{"compound": "SnMoS4", "space_group": "P3m1", "method": "rev-vdW-DF2", "a-axis lattice constant [angstrom]": 3.472, "c-axis lattice parameter [angstrom]": 11.72, "density ρ [g/cm3]": 4.652, "average distance from each atom to its closest neighbor [angstrom]": 2.502}
{"compound": "ordered Ni2Ge0.5Si0.5", "space_group": "Pmc2_1", "system": "(100) biaxial strain, ε = -2.4%", "method": "PBEsol", "a-axis lattice constant [angstrom]": 3.829, "b [angstrom]": 6.937, "c-axis lattice parameter [angstrom]": 4.864, "density ρ [g/cm3]": 8.623, "average distance from each atom to its closest neighbor [angstrom]": 2.306, "smallest first-neighbour distance of silicon [angstrom]": 2.251}
{"compound": "Sc2SeTe2", "system": "sheet", "method": "PBEsol", "a-axis lattice constant [angstrom]": 3.941, "average distance from each atom to its closest neighbor [angstrom]": 2.810, "separation of the outermost nuclei along the surface normal [angstrom]": 6.631}
{"compound": "Ga4Al2N5P", "space_group": "P3m1", "method": "PBE", "a-axis lattice constant [angstrom]": 3.282, "c-axis lattice parameter [angstrom]": 16.26, "density ρ [g/cm3]": 4.749, "average distance from each atom to its closest neighbor [angstrom]": 1.977}
{"compound": "zinc metasilicate (ZnSiO3)", "space_group": "R32", "system": "+1.5% strain applied along the [11-20] axis", "method": "PBEsol", "a-axis lattice constant [angstrom]": 4.903, "c-axis lattice parameter [angstrom]": 12.75, "density ρ [g/cm3]": 5.247, "average distance from each atom to its closest neighbor [angstrom]": 1.834, "smallest first-neighbour distance of oxygen [angstrom]": 1.775, "first-shell O bond distance (max.) [angstrom]": 1.955, "measured": "unstrained ZnSiO3 (ilmenite, R-3): density = 5.253 g/cm³ (X-ray density, powder X-ray diffraction)"}
{"compound": "CrTaTe4", "space_group": "P2/m", "system": "-1% uniaxial strain along [010]", "method": "rev-vdW-DF2", "a-axis lattice constant [angstrom]": 6.422, "b [angstrom]": 3.693, "c-axis lattice parameter [angstrom]": 6.721, "density ρ [g/cm3]": 7.743, "average distance from each atom to its closest neighbor [angstrom]": 2.725, "smallest first-neighbour distance of tantalum [angstrom]": 2.774}
{"compound": "BeZn3S4", "space_group": "P3m1", "system": "(11-20) biaxial strain, ε = +2%", "method": "r2SCAN", "a-axis lattice constant [angstrom]": 3.756, "c-axis lattice parameter [angstrom]": 12.50, "density ρ [g/cm3]": 3.688, "average distance from each atom to its closest neighbor [angstrom]": 2.263, "smallest first-neighbour distance of beryllium [angstrom]": 2.129, "first-shell Be bond distance (max.) [angstrom]": 2.290}
{"compound": "Tm2NiS4", "space_group": "Fd-3m", "method": "PBE", "a-axis lattice constant [angstrom]": 10.75}
{"compound": "Cd3B2Pb3C2", "space_group": "P-6m2", "system": "at 8 GPa", "method": "PBE", "a-axis lattice constant [angstrom]": 3.871, "c-axis lattice parameter [angstrom]": 14.00, "density ρ [g/cm3]": 9.180, "average distance from each atom to its closest neighbor [angstrom]": 2.348, "smallest first-neighbour distance of lead [angstrom]": 2.235, "first-shell Pb bond distance (max.) [angstrom]": 2.510}
{"compound": "La3TiAl2O9", "space_group": "P4/mmm", "method": "PBE", "a-axis lattice constant [angstrom]": 3.865, "c-axis lattice parameter [angstrom]": 11.60, "density ρ [g/cm3]": 6.350, "average distance from each atom to its closest neighbor [angstrom]": 2.070, "smallest first-neighbour distance of lanthanum [angstrom]": 2.703, "first-shell La bond distance (max.) [angstrom]": 2.789}
{"compound": "Pt2Ni3Ge2Si3", "space_group": "P3m1", "method": "r2SCAN", "a-axis lattice constant [angstrom]": 3.690, "c-axis lattice parameter [angstrom]": 12.89, "density ρ [g/cm3]": 8.698, "average distance from each atom to its closest neighbor [angstrom]": 2.393, "smallest first-neighbour distance of silicon [angstrom]": 2.322, "first-shell Si bond distance (max.) [angstrom]": 2.605}
{"compound": "VO2", "space_group": "Pa-3", "system": "at 8 GPa", "method": "PBE", "a-axis lattice constant [angstrom]": 4.754, "density ρ [g/cm3]": 5.127, "average distance from each atom to its closest neighbor [angstrom]": 1.944, "mean distance d_avg of the 6 nearest atoms from the V site [angstrom]": 1.944, "measured": "VO2 (P21/c) at ambient pressure: density = 4.65 g/cm³ (specific gravity)"}
{"compound": "Fe6CoPt", "space_group": "P4/mmm", "system": "+2% biaxial strain in the (001) plane", "method": "PBEsol", "a-axis lattice constant [angstrom]": 4.126, "c-axis lattice parameter [angstrom]": 5.610, "density ρ [g/cm3]": 10.24, "average distance from each atom to its closest neighbor [angstrom]": 2.475, "smallest first-neighbour distance of iron [angstrom]": 2.455, "first-shell Fe bond distance (max.) [angstrom]": 2.947}
{"compound": "6H-zinc(II) sulfide", "space_group": "P6_3mc", "system": "(0001) biaxial strain, ε = -4.5%", "method": "PBE", "a-axis lattice constant [angstrom]": 3.672, "c-axis lattice parameter [angstrom]": 19.40, "density ρ [g/cm3]": 4.284, "average distance from each atom to its closest neighbor [angstrom]": 2.304, "smallest first-neighbour distance of zinc [angstrom]": 2.303, "first-shell Zn bond distance (max.) [angstrom]": 2.335, "measured": "unstrained ZnS (6H, P63mc): a = 3.824 Å, density = 4.099 g/cm³"}
{"compound": "In3P2As", "space_group": "C222", "system": "+1.5% strain applied along the [010] axis", "method": "PBE", "a-axis lattice constant [angstrom]": 6.003, "b [angstrom]": 18.36, "c-axis lattice parameter [angstrom]": 6.008, "density ρ [g/cm3]": 4.828, "average distance from each atom to its closest neighbor [angstrom]": 2.604, "smallest first-neighbour distance of indium [angstrom]": 2.591}
{"compound": "ordered Mg0.5Zn0.5HfO3", "space_group": "R3", "method": "r2SCAN", "a-axis lattice constant [angstrom]": 5.258, "c-axis lattice parameter [angstrom]": 14.23, "density ρ [g/cm3]": 7.936, "average distance from each atom to its closest neighbor [angstrom]": 2.020, "smallest first-neighbour distance of oxygen [angstrom]": 2.011, "first-shell O bond distance (max.) [angstrom]": 2.374}
{"compound": "zirconium molybdate (ZrMo2O8)", "system": "2D sheet", "method": "r2SCAN", "a-axis lattice constant [angstrom]": 5.906, "average distance from each atom to its closest neighbor [angstrom]": 1.783, "separation of the outermost nuclei along the surface normal [angstrom]": 6.936, "smallest first-neighbour distance of molybdenum [angstrom]": 1.684, "first-shell Mo bond distance (max.) [angstrom]": 1.800}
{"compound": "cubic SrZrO3", "space_group": "Pm-3m", "system": "at 7.5 GPa", "method": "PBE", "a-axis lattice constant [angstrom]": 4.111, "density ρ [g/cm3]": 5.421, "average distance from each atom to its closest neighbor [angstrom]": 2.226, "smallest first-neighbour distance of oxygen [angstrom]": 2.056, "first-shell O bond distance (max.) [angstrom]": 2.056, "volumetric strain [%]": -4.364, "measured": "SrZrO3 (cubic perovskite, Pm-3m) at ambient pressure: a = 4.154 Å, density = 5.48 g/cm³ (pycnometry)"}
{"compound": "PtCu", "space_group": "Amm2", "method": "PBEsol", "a-axis lattice constant [angstrom]": 2.657, "b [angstrom]": 2.635, "c-axis lattice parameter [angstrom]": 8.104, "density ρ [g/cm3]": 15.14, "average distance from each atom to its closest neighbor [angstrom]": 2.557, "smallest separation between any platinum atom and another atom [angstrom]": 2.557, "measured": "PtCu (hongshiite, R-3m): density = 15.63 g/cm³"}
{"compound": "digold trioxide (Au2O3)", "space_group": "Fdd2", "system": "pressurized to 6 GPa", "method": "PBEsol", "a-axis lattice constant [angstrom]": 10.46, "b [angstrom]": 12.74, "c-axis lattice parameter [angstrom]": 3.718, "density ρ [g/cm3]": 11.85, "average distance from each atom to its closest neighbor [angstrom]": 1.970, "smallest first-neighbour distance of oxygen [angstrom]": 1.953, "measured": "Au2O3 (Fdd2): a = 10.52, b = 12.827, c = 3.838 Å (diffraction, on the paper's own axes); Au2O3 (Fdd2) at ambient pressure: density = 10.61 g/cm³"}
{"compound": "ordered In0.25Ga0.25Al0.5Sb", "space_group": "P1", "system": "Cm ordering, 46% unlike pairs", "method": "r2SCAN", "a-axis lattice constant [angstrom]": 4.426, "b [angstrom]": 7.654, "c-axis lattice parameter [angstrom]": 7.684, "density ρ [g/cm3]": 4.908, "average distance from each atom to its closest neighbor [angstrom]": 2.682}
{"compound": "ordered Sc0.5In0.5N", "space_group": "R-3m", "system": "-3% strain applied along the [0001] axis", "method": "PBE", "a-axis lattice constant [angstrom]": 3.293, "c-axis lattice parameter [angstrom]": 30.83, "density ρ [g/cm3]": 6.462, "average distance from each atom to its closest neighbor [angstrom]": 2.281, "smallest first-neighbour distance of indium [angstrom]": 2.323, "first-shell In bond distance (max.) [angstrom]": 2.326}
{"compound": "Ta2VTiSi4", "space_group": "Pmm2", "method": "r2SCAN", "a-axis lattice constant [angstrom]": 3.060, "b [angstrom]": 8.025, "c-axis lattice parameter [angstrom]": 4.851, "density ρ [g/cm3]": 7.987, "average distance from each atom to its closest neighbor [angstrom]": 2.585, "smallest first-neighbour distance of vanadium [angstrom]": 2.547}
{"compound": "cubic zirconium oxide", "method": "PBE", "a-axis lattice constant [angstrom]": 5.122, "density ρ [g/cm3]": 6.092, "average distance from each atom to its closest neighbor [angstrom]": 2.218, "smallest separation between any zirconium atom and another atom [angstrom]": 2.218, "measured": "a = 5.08 Å (fluorite), density = 5.89 g/cm³ (cubic, single crystal, synthetic gem cubic zirconia)"}
{"compound": "EuDyCoGe2", "space_group": "C2/m", "method": "PBE+U", "a-axis lattice constant [angstrom]": 10.83, "b [angstrom]": 4.234, "c-axis lattice parameter [angstrom]": 10.79, "conventional-cell β [°]": 119.3}
{"compound": "Ni2AlAs", "space_group": "Pmn2_1", "system": "(001) biaxial strain, ε = +1.6%", "method": "PBE", "a-axis lattice constant [angstrom]": 3.567, "b [angstrom]": 5.480, "c-axis lattice parameter [angstrom]": 5.622, "density ρ [g/cm3]": 6.628, "average distance from each atom to its closest neighbor [angstrom]": 2.383, "smallest first-neighbour distance of aluminum [angstrom]": 2.409}
{"compound": "SnGeSb4Se8", "space_group": "Cm", "system": "+3% biaxial strain in the (010) plane", "method": "PBEsol", "a-axis lattice constant [angstrom]": 13.14, "b [angstrom]": 5.649, "c-axis lattice parameter [angstrom]": 11.81, "density ρ [g/cm3]": 5.475, "average distance from each atom to its closest neighbor [angstrom]": 2.656, "smallest first-neighbour distance of antimony [angstrom]": 2.603}
{"compound": "manganese monosulfide (MnS)", "space_group": "P6_3/mmc", "system": "pressurized to 3 GPa", "method": "PBE", "a-axis lattice constant [angstrom]": 3.461, "c-axis lattice parameter [angstrom]": 5.859, "density ρ [g/cm3]": 4.753, "average distance from each atom to its closest neighbor [angstrom]": 2.478, "smallest first-neighbour distance of manganese [angstrom]": 2.478, "first-shell Mn bond distance (max.) [angstrom]": 2.478, "measured": "MnS (alabandite, Fm-3m) at ambient pressure: density = 4.0546 g/cm³ (X-ray)"}
{"compound": "SnAl2", "space_group": "Immm", "system": "-1.6% biaxial strain in the (010) plane", "method": "PBE", "a-axis lattice constant [angstrom]": 3.027, "b [angstrom]": 4.011, "c-axis lattice parameter [angstrom]": 10.07, "density ρ [g/cm3]": 4.689, "average distance from each atom to its closest neighbor [angstrom]": 2.896, "smallest first-neighbour distance of aluminum [angstrom]": 2.831}
{"compound": "BaMn2Sb2O7", "space_group": "C2", "method": "PBE+U", "a-axis lattice constant [angstrom]": 10.59, "b [angstrom]": 4.961, "c-axis lattice parameter [angstrom]": 8.617, "conventional-cell β [°]": 113.7}
{"compound": "rhombohedral BFO", "system": "pressurized to 4.5 GPa", "method": "PBE", "a-axis lattice constant [angstrom]": 5.579, "c-axis lattice parameter [angstrom]": 13.69, "density ρ [g/cm3]": 8.445, "average distance from each atom to its closest neighbor [angstrom]": 2.029, "smallest first-neighbour distance of iron [angstrom]": 1.957, "first-shell Fe bond distance (max.) [angstrom]": 2.117, "measured": "BiFeO3 (R3c) at ambient pressure: density = 8.31 g/cm³ (polycrystal, pycnometer); BiFeO3 (R3c) at ambient pressure: a = 5.58, c = 13.857 Å (powder X-ray diffraction)"}
{"compound": "Li4Rh3CoO8", "space_group": "P-1", "method": "PBE+U", "a-axis lattice constant [angstrom]": 5.090, "b [angstrom]": 5.276, "c-axis lattice parameter [angstrom]": 6.095}